crystal  symmetry  case  method  remark  calculated lowest direct bandgap [eV]  observed
ZnSnO3  C2/m, no. 12  -  r²SCAN  -  1.552  ZnSnO3 (R-3): optical gap 3.7 eV (at an unstated temperature, by optical absorption)
BaZrO2Cl2  P4mm, no. 99  -  HSE06@PBE  -  3.754  -
SrZrO3  Pm-3m, no. 221  on the lattice of SrRuO3  WC  -  3.481  -
CuPt-ordered In2PAs  -  +2% biaxial strain in the (0001) plane  GW (G0W0@PBEsol)  doubtful: the gap is so narrow that the bands may be crossed or inverted  0.099  -
InScO3  P6_3/mmc, no. 194  -  SCAN  -  2.869  -
HgMg2SeTe2  I-4m2  -  HSE03  -  1.286  -
Zn3InAlO6  R3m, no. 160  -1% uniaxial strain along [0001]  PBEsol+U  -  1.857  -
MgGeSn2N4  C2  +1.5% shear strain between [001] and [010]  HSE06@PBE  -  1.504  -